- NaAlSe2 in I4/mcm: DFT-LDA (remark: doubtful: it includes the strain energy of another functional's geometry) E_form -1.03 eV per atom
- Al2SiO5 in Pnnm: r2SCAN+D3(BJ) E_form -3.23 eV per atom [measured: formation enthalpy -2576.8 kJ/mol (andalusite, 298.15 K)]
- Ca3ScNBiSb in C2/c: DFT (PBEsol) E_form -1.18 eV per atom
- ScHfZr2 in Pnma: HSE06 hybrid DFT (remark: doubtful: it includes the strain energy of another functional's geometry) E_form -0.03 eV per atom
- MgCd3Ga5 in Fmm2: WC (remark: doubtful: it includes the strain energy of another functional's geometry) E_form -0.01 eV per atom
- Fe6BGe2 in P-62m: SevenNet-0 (machine-learned potential) E_form -0.24 eV per atom
- NbSn2Se5S in Cm: rVV10 E_form -0.48 eV per atom
- Sr2IrGe in R3m: HSE06 hybrid DFT E_form -0.51 eV per atom
- SrPtAuAl5 in Imm2: HSE06 hybrid DFT (remark: doubtful: it includes the strain energy of another functional's geometry) E_form -0.70 eV per atom
- BaMgSeSO8 in R3: MACE-MPA-0 (machine-learned potential) E_form -1.97 eV per atom
- Hf3Fe2In in P4/mmm: mBEEF (remark: doubtful: it includes the strain energy of another functional's geometry) E_form -0.29 eV per atom
- Sc3Ga5N8 in I-4m2: DFT-LDA (remark: doubtful: it includes the strain energy of another functional's geometry) E_form -1.32 eV per atom
- Ca2IrPdZn in Imm2: r2SCAN-L (remark: doubtful: it includes the strain energy of another functional's geometry) E_form -0.60 eV per atom
- BeHg3Te3S in Pm: r2SCAN meta-GGA E_form -0.22 eV per atom
- CaY2Cu in P4/mmm: r2SCAN meta-GGA E_form -0.06 eV per atom
- K2CdP2O7 in C2/c: DFT (PBEsol) E_form -2.21 eV per atom
- NbMo3Co4Si4 in Pm: HSE06 hybrid DFT E_form -0.38 eV per atom
- PbS2 (lead(IV) sulfide) in Pa-3: DFT (PBEsol) E_form -0.31 eV per atom
- MgNi2In in P6_3/mmc: DFT-LDA E_form -0.17 eV per atom
- CaNbIr2Al in I-4m2: OFR2 (remark: doubtful: it includes the strain energy of another functional's geometry) E_form -0.66 eV per atom
- Co4Pt in I4/m: DFT (PBEsol) E_form -0.02 eV per atom
- GeS2 (germanium(IV) sulfide) in Fdd2: r2SCAN meta-GGA E_form -0.43 eV per atom [measured: GeS2 (P21/c): formation enthalpy -125 kJ/mol (at 298 K, by fluorine bomb calorimetry)]
- Zr5TiZn6 in Cmmm: DFT-LDA (remark: doubtful: it includes the strain energy of another functional's geometry) E_form -0.27 eV per atom
- In4Al4Se7S in Pm: DFT-LDA (remark: doubtful: it includes the strain energy of another functional's geometry) E_form -0.65 eV per atom
- In2GeS in I-42d: SCAN (remark: doubtful: it includes the strain energy of another functional's geometry) E_form -0.32 eV per atom
- Mg3RhGa2 in Immm: PET-MAD-S 1.6 (machine-learned potential) (remark: doubtful: it relaxed to a cell whose proportions differ from the given one's by over 8%) E_form -0.36 eV per atom
- Hf2ZrS4Se2 in Cm: r2SCAN+rVV10 (remark: doubtful: it includes the strain energy of another functional's geometry) E_form -1.77 eV per atom
- V2TaNbO8 in Immm: HSE06 hybrid DFT (remark: doubtful: it includes the strain energy of another functional's geometry) E_form -2.80 eV per atom
- Zr3Ti3Ge2Si in P-62m: r2SCAN meta-GGA E_form -0.86 eV per atom
- YLuSc2Ta4O16 in C2: r2SCAN meta-GGA E_form -3.51 eV per atom
- CsRbH2Cl4 in I422: RPA@r2SCAN E_form -1.41 eV per atom
- WSi3O8 in C222: RPA@r2SCAN (remark: doubtful: it includes the strain energy of another functional's geometry) E_form -2.36 eV per atom